Ba$_{3}$ZrFe$_{2}$O$_{9}$ (P$\bar{3}$m1, trigonal), Ca$_\text{Ba}$ (site 2 of 2), sublattice concentration 1/9
functional: r2SCAN+rVV10
remark: doubtful: the cells may differ in a second way, such as a distortion that only some of them made, so their differences needn't come from the stated change
largest spin moment on one atom: 3.768 μB

H$_{2}$VSeO$_{5}$ (P$\bar{1}$, triclinic)
functional: LDA
largest spin moment on one atom: 1.101 μB

SmSeO$_{3}$Cl (Pnma, orthorhombic)
functional: HLE17
largest spin moment on one atom: 5.100 μB

Ti$_{4}$Ir$_{2}$Co$_{4}$NiPtAl$_{4}$ (I$\bar{4}$2m, tetragonal)
functional: r²SCAN
largest spin moment on one atom: 1.459 μB
energy of mixing from Ti2IrCo2PtAl2 and Ti2IrCo2NiAl2 in the P-4m2 structure: 1.457 meV/atom

Ba2SrO3 (Fddd), N substituting for O (site 1 of 2), 1 in 12
functional: SCAN
remark: doubtful: differences from other cells or methods may come from unequal k-meshes, smearings or other settings
largest spin moment on one atom: 0.579 μB

iron(II) diphosphate (C2/m, monoclinic), (010) facet, 12.0 Å thick film
functional: PBEsol
largest spin moment on one atom: 3.351 μB

Na$_{3}$CrO$_{4}$ (I$\bar{4}$2m, tetragonal), (100) facet, 5.0 Å thick film
functional: r2SCAN+rVV10
largest spin moment on one atom: 0.797 μB

Cs$_{6}$OTe$_{2}$ (Fm$\bar{3}$m, cubic), As$_\text{Te}$, doped with 25% arsenic
functional: BEEF-vdW
remark: doubtful: differences from other cells or methods may come from unequal k-meshes, smearings or other settings
largest spin moment on one atom: 0.343 μB

MnPtF6 (R-3), (10-10) surface, 7.6 Å film
functional: mTASK
remark: not the ground state
largest spin moment on one atom: 4.575 μB

titanite-type CaGe$_{2}$O$_{5}$ (C2/c, monoclinic), Re$_\text{Ca}$, doped with 16.7% rhenium
functional: r²SCAN
remark: doubtful: the result may have an error that comes from the set-up or the analysis
largest spin moment on one atom: 1.813 μB

NbFe$_{2}$In (Fm$\bar{3}$m, cubic), (110) facet, 6.4 Å thick film
functional: HISS
largest spin moment on one atom: 3.094 μB

Cs2RuCl2Br4 (I4/mmm)
functional: r²SCAN
largest spin moment on one atom: 1.484 μB

RhAg2F8 (C2/m)
functional: HSE06
largest spin moment on one atom: 0.736 μB

SrMnF$_{6}$ (R$\bar{3}$m, rhombohedral)
functional: r²SCAN
largest spin moment on one atom: 2.565 μB

UO$_{2}$Br, nanosheet
functional: PBEsol+U+D4
largest spin moment on one atom: 0.845 μB

In$_{2}$V$_{2}$O$_{7}$ (C2/m, monoclinic), (110) facet, 5.1 Å thick film
functional: vdW-DF-cx
largest spin moment on one atom: 0.000 μB

BaH$_{2}$I$_{2}$O$_{7}$ (C2/c, monoclinic), Br$_\text{O}$ (site 4 of 4), sublattice concentration 1/14
functional: mBEEF
largest spin moment on one atom: 0.369 μB

Li$_{3}$NpO$_{4}$ (Fmmm, orthorhombic)
functional: r²SCAN
largest spin moment on one atom: 1.735 μB

MnPt$_{3}$O$_{6}$ (Cmmm, orthorhombic)
functional: LDA
remark: not the ground state; doubtful: the moment doesn't fit the electron count, so bands are partly filled on this k-mesh
largest spin moment on one atom: 4.396 μB

NiPtO$_{3}$ (R$\bar{3}$, rhombohedral), (11$\bar{2}$0) facet, 10.3 Å thick film
functional: HISS
remark: not the ground state
largest spin moment on one atom: 1.750 μB

MnAl2O4 spinel (Fd-3m)
functional: SCAN
remark: not the ground state
largest spin moment on one atom: 4.461 μB
experiment: ordered moment = 3.91 μB (cubic, for Mn, 4.2 K)

CsNiF3 (R3m)
functional: AM05
largest spin moment on one atom: 1.629 μB
experiment: CsNiF3 (P63/mmc): ordered moment = 2.26 μB (for Ni, neutron diffraction)

Ba$_{2}$MnO$_{3}$ (C2/c, monoclinic)
functional: r²SCAN
remark: not the ground state
largest spin moment on one atom: 4.011 μB

CoPt$_{5}$ (P$\bar{6}$2m, hexagonal)
functional: r²SCAN
largest spin moment on one atom: 2.377 μB